Simulation summary

1. Pb3GeSe4 (space group R-3m): mBEEF (remark: doubtful) electron effective mass m* 0.16 mₑ
2. wolframite-type nickel tungstate, biaxial ε∥ = -2%, (010) plane: LAK magnetic moment per atom 0.33 μB/atom
3. V5W3 (space group P4/mmm): DFT (r2SCAN) density ρ 11.78 g cm⁻³, mean distance to the closest neighbouring atom 2.638 angstrom, unit-cell edge length a 3.061 angstrom, lattice parameter c 12.14 angstrom, average distance from the W site to its 8 nearest neighbors 2.647 angstrom
4. strontium cobalt tungstate (space group Fm-3m), biaxial ε∥ = +0.8%, (001) plane: DFT (PBEsol) DOS within ~0.2 eV of EF 0.431 states/eV per atom, near-EF spin polarization -96.99 %, largest local magnetic moment (spin contribution) 2.592 μB, E_strained − E_unstrained 1.058 meV atom⁻¹, mean in-plane normal stress in the tension-positive convention 1.926 GPa; vs experimental value: unstrained Sr2CoWO6 (P21/c): ordered moment = 2.35 μB (powder, for Co, 4 K, neutron diffraction)